First-principles data

At the PET-OMat-S (machine-learned potential) level, copper zirconium tungsten oxide (CuZrWO6) [#102] (biaxially strained by -1% in the (110) plane) shows an energy relative to the unstrained cell of 2.388 meV/atom and a mean in-plane stress, positive in tension of -3.325 GPa.

At the r²SCAN level, ordered In0.5Al0.5VO4 [#164] shows a net moment of 0.0 μB/atom.

At the optB88-vdW level, AlB3N2Sb2 [#25] shows a volume of 16 Å³/atom.

According to PBE, trigonal Te [P3121] has a bulk modulus of 21 GPa. When Te (P3121) is measured, the bulk modulus is 22 GPa (trigonal).

At the r²SCAN level, cesium titanium chloride (CsTiCl3) [#194] (biaxially strained by -1.5% in the (0001) plane) shows a density of states within about 0.2 eV of the Fermi level of 0.503 states/eV per atom and a spin polarisation near the Fermi level of 99.99 %.

At the LDA level, tin tungsten rhenium sulfide (Sn2WReS8) [#25] (remark: doubtful: the cells may differ in a second way, such as a distortion that only some of them made, so their differences needn't come from the stated change) shows a volume of 19 Å³/atom.

At the PBEsol level, ordered Ta0.5Nb0.5P [#44] (+1% [010] uniaxial strain) shows a lowest optical phonon at the zone centre (negative if imaginary) of 159.4 cm⁻¹.

According to PBE, a sheet of C (+3% uniaxial strain along a shortest lattice vector) has an ionization energy of 4.5 eV.

According to r²SCAN, spinel Rh2CoO4 (biaxially strained by +1% in the (001) plane) (remark: doubtful) has a hole mass (harmonic mean over directions) of 1.296 m_e.

At the LDA level, intermetallic Mn3Fe2Ni5 [#123] (biaxially strained by -0.75% in the (001) plane) shows a density of states within about 0.2 eV of the Fermi level of 1.103 states/eV per atom, a spin polarisation near the Fermi level of -63.84 % and a largest spin moment on one atom of 3.386 μB.

At the rigid-ion Morse (force field) level, Al2TiO5 [Cmc21] (+1% uniaxial strain along [010]) shows an energy relative to the unstrained cell of 0.838 meV/atom and a uniaxial stress, positive in tension of 2.631 GPa.

At the GW (G0W0@PBE) level, AlN [Fm-3m] (+1.6% biaxial strain in the (111) plane) shows a calculated smallest direct gap of 6.644 eV. In experiments on AlN (F-43m), the smallest direct gap is 5.93 eV (film, spectroscopic ellipsometry).

According to PBEsol, copper zinc sulfide (CuZnS2) [#26] has a volume of 18 Å³/atom.

According to MACE-MPA-0+D3(BJ) (machine-learned potential), scandium indium gallium oxide (ScInGa2O6) [#146] (biaxially strained by +3% in the (0001) plane) has a volume of 11 Å³/atom.

At the PBE level, zinc iron nickel oxide (ZnFeNiO4) [#74] (biaxially strained by +0.5% in the (100) plane) shows a longest distance from Ni to its first shell of neighbours of 2.103 Å and a strain normal to the (100) plane of -0.488 %.

At the r²SCAN level, hexagonal VSi2 (biaxially strained by -4.5% in the (10-10) plane) shows a volume of 12 Å³/atom. Experimentally, unstrained VSi2 (P6422) has a volume of 12.82 Å³/atom (diffraction).